Formula & Symmetry & observed & Method & Magnetic moment [μB/atom] \\
\hline
cubic FeBaO3 & Pm-3m, No. 221 & saturation moment per atom 0.7 μB (cubic perovskite, powder, in a saturating field, magnetisation) & r²SCAN & 0.80 \\